DFT-PBE run on RbNaH2O2 in Pm, substitutional P impurity at the O site (5-fold site), +1% biaxial strain in the (001) plane (indexed on the ordered cell), 1 in 12 finished: net spin moment of the cell = 1 μB
MACE-MPA-0+D3(BJ) (machine-learned potential) run on In2AlGaO6 in R3 finished: volume = 10.8 Å³ per atom
DFT (r2SCAN) run on Hf2Zr3S10, substitutional As impurity at the S site (site 1 of 5) in a sheet, 10% As substitution finished: work function = 6.35 eV
DFT-PBE run on Ni6CuInAu4 in Pmm2 (remark: doubtful: it includes the strain energy of another functional's geometry) finished: energy of mixing from Ni6CuIn5 and Ni6CuAu5 in the Pmm2 structure = -32.50 meV/atom
DFT-PBEsol run on CeCu2SiGe in I4mm (remark: doubtful) finished: density of states within about 0.2 eV of the Fermi level = 1.054 states/eV per atom, spin polarisation near the Fermi level = 40.33 %
DFT-PBE run on titanium monosilicide in Cmmm, substitutional Zr impurity at the Ti site, 1 in every 16 substituted finished: lattice constant a = 3.664 Å, lattice constant b = 4.248 Å, lattice constant c = 3.815 Å, mean distance from the doped site to its 12 nearest neighbours = 2.844 Å, change in volume per atom = 1.561 %
DFT-PBEsol run on rock-salt zirconium(III) nitride in Fm-3m, substitutional O impurity at the N site, 1 in every 16 substituted finished: substitution energy = -1.42 eV
DFT (r2SCAN) run on HfTaB2 in P4/mmm finished: density of states within about 0.2 eV of the Fermi level = 0.297 states/eV per atom, mean Fermi velocity = 8.309 10⁵ m/s
DFT-PBE run on YZnAsO in P4/nmm, (100) surface, 4.0 Å film finished: computed band gap = 1.01 eV [expt.: bulk YZnAsO (P4/nmm): band gap 1.9 eV (optical)]
DFT-PBEsol run on zinc monoxide, neutral vacancy on the Zn sublattice, calculated in a cell of 36 atoms (remark: doubtful: the moment doesn't fit the electron count, so bands are partly filled on this k-mesh) finished: net spin moment of the cell = 1.496 μB, largest spin moment on one atom = 0.171 μB
DFT-PBEsol run on cristobalite-like boron orthophosphate finished: mean electronic relative permittivity = 2.634, long-wavelength refractive index (mean over directions) = 1.623, birefringence (extraordinary less ordinary index) = 0.007 [expt.: electronic permittivity 2.7 (tetragonal I-4, single crystal, in the basal plane, 300 K, FTIR reflectivity), refractive index 1.597 (high-cristobalite type, at 589 nm, mean index), size of the birefringence 0.0056 (at 589 nm)]
PBE+D3(BJ) run on tungsten(IV) sulfide in P63/mmc, two-dimensional crystal, N = 4 layers finished: ionization potential = 5.08 eV [expt.: WS2 (R3m): ionisation energy 5.74 eV (film, 1 layer)]